Q: What does PET-MAD-S 1.6 (machine-learned potential) give for LiAlO2 in P41212?
A: The atomic volume is 10.4 Å^3/atom.
Experimentally, it has a volume of 10.52 Å³/atom (diffraction).

Task: estimate the WC result for the (11-20) facet of Ga2 N1 P1 in P3m1 (7.0 Å slab) (remark: doubtful: it includes the strain energy of another functional's geometry).
Answer: specific surface energy 0.47 J/m²

Q: What does DFT-PBEsol give for Sb_Te (next to 1 Mg and 3 Zn) in ordered Mg0.25Zn0.75Te in Amm2 (-0.75% equibiaxial strain parallel to (001), Sb doping level 25%)?
A: The theoretical largest Eg near the Fermi energy is 0.684 eV and the theoretical ε(lowest unoccupied) − ε(highest occupied) is 0.000 eV.
In experiments on undoped Mg0.25Zn0.75Te (alloy, F-43m), the band gap is 2.4 eV (UV-vis-NIR transmittance).

Q: What does DFT (LDA) give for SnS2 in Fd-3m?
A: The heat of formation is -0.49 eV/atom.
When SnS2 (P-3m1) is measured, the formation enthalpy is -40 kcal/mol, or -0.578 eV/atom (298 K).

Q: What does PET-OMat-S (machine-learned potential) give for ordered AlAs0.75P0.25 in P63mc?
A: The heat of formation is -0.51 eV/atom.

Task: estimate the MACE-MPA-0 (machine-learned potential) result for the (001) facet of Ge2 Si4 Ta3 in C2 (6.7 Å slab).
Answer: specific surface energy 1.62 J/m²

Task: estimate the PET-OMat-S (machine-learned potential) result for Si_Ga (next to 1 As and 3 P) in As1 Ga3 P1 Sb1 in P3m1 (site fraction 1/12).
Answer: substitution energy E_sub 1.16 eV

Q: What does DFT-HSE06 give for hexagonal cadmium telluride?
A: The theoretical bandgap is 1.58 eV.
Measurements on CdTe (P63mc) find a band gap of 1.47 eV (film, UV-Vis absorption).